First-principles data

With r2SCAN, we obtain for Cd₂P₃SbSn₂ (C2, #5) (ε_biax = +3% in the (010) plane) a computed E_g^dir of 0.231 eV.
With HSE06, we obtain for C₃Si₂Ti (P6₃mc, #186) (uniaxial strain ε = +1% along [0001]) a computed E_g^dir of 2.276 eV.
With optB88-vdW, we obtain for GaIn₃Mg₂O₈ (R-3m, #166) a computed E_g^dir of 2.057 eV.
Calculations on MgSe₂Zn (R3m, #160) (ε_biax = -2.4% in the (0001) plane) with GW (G₀W₀@PBE) yield a computed E_g^dir of 2.961 eV.
With PBEsol, we obtain for GeSi₃ (R-3m, #166) a computed E_g^dir of 1.067 eV.
Calculations on AsGa₂InP₂ (I-4m2, #119) (at 1.5 GPa) with SCAN yield a computed E_g^dir of 1.135 eV.
With DD-r²SCANH+SOC, we obtain for potassium hexafluoroarsenate(V) (R-3, #148) (at the lattice parameters of KPF₆) a computed E_g^dir of 12.62 eV.
Experiment gives unstrained YTaO4 (C2/c) a band gap of 5.0 eV (transmittance). Calculations on M-yttrium orthotantalate ([100] axis strained by +3%, remaining dimensions unchanged) with HSE06 yield a computed E_g^dir of 5.938 eV, an elastic strain energy of 9.240 meV per atom and a uniaxial stress σ (positive in tension) of 7.572 GPa.
Calculations on FInO₃Sr₂ (P4/nmm, #129) with vdW-DF3-opt1 yield a computed E_g^dir of 2.976 eV.
With HSE06, we obtain for BaCCdF₂O₃ (P6₃/m, #176) (at the lattice parameters of BaZnCO₃F₂) a computed E_g^dir of 5.709 eV.
Calculations on Mg3BN3 (P63/mmc) (-1.5% biaxial strain in the (0001) plane) with HSE06 yield a computed E_g^dir of 2.771 eV, an elastic strain energy of 4.096 meV per atom and an average in-plane stress (tensile positive) of -3.645 GPa.
Calculations on B6P2AsSb3 (P3m1) (-2.4% biaxial strain in the (10-10) plane) with HSE06 yield a computed E_g^dir of 0.937 eV, an elastic strain energy of 19.82 meV per atom and an average in-plane stress (tensile positive) of -9.358 GPa.